r²SCAN run on Ag2MnGaO4 (C2/m, No. 12) finished: mass density = 6.91 g/cm^3, E_hull (compound itself excluded from the hull) = 50 meV/atom, crystal binding energy relative to isolated atoms = 4.31 eV/atom
PBE run on HgSiS3 (F222) finished: V/N = 39.5 Å³ per atom
PBE+D3 run on Si5N2Te2Cl10 (P1, No. 1) finished: V/N = 29.2 Å³ per atom
r²SCAN run on Pd2Zn (Pnma) finished: V/N = 14.3 Å³ per atom
PBEsol run on zinc-blende ZnS (F-43m) finished: total magnetic moment per atom = 0.00 μ_B/atom
r²SCAN run on CaMnNi2P2 (P-3m1, No. 164) finished: V/N = 14.7 Å³ per atom
r²SCANh run on chalcopyrite copper aluminum diselenide finished: V/N = 21.6 Å³ per atom [measured: volume 21.54 Å³/atom (diffraction)]
r²SCAN+rVV10 run on RbCa2BrCl4 (I4/mcm, No. 140) finished: total magnetic moment per atom = 0.00 μ_B/atom
r²SCAN+rVV10 run on Y3Th2P4 (R-3m) finished: mass density = 6.31 g/cm^3, crystal binding energy relative to isolated atoms = 5.98 eV/atom, N(EF) = 0.488 per eV per atom
r²SCAN+rVV10 run on Li2LaNi2 (I4/mmm, No. 139) finished: total magnetic moment per atom = 0.00 μ_B/atom
r²SCAN run on CaMn3Ru3P4 (P-6m2, No. 187) finished: V/N = 14.2 Å³ per atom
rev-vdW-DF2 run on TlSO3Cl (P21/m, No. 11) finished: V/N = 19.1 Å³ per atom
r²SCAN+rVV10 run on As2SeS2 (C2) finished: total magnetic moment per atom = 0.00 μ_B/atom
r²SCAN run on Rb2CrO4 (rubidium chromate) (C2/m, No. 12) finished: weight fraction released as O2 in the first step = 4.9 %
r²SCAN+U run on ZnFeSiO4 (Imma, No. 74) finished: total magnetic moment per atom = 0.00 μ_B/atom
r²SCAN+U run on Ac2NiVO6 (C2/m, No. 12) finished: mass density = 8.82 g/cm^3, E_hull (compound itself excluded from the hull) = -9 meV/atom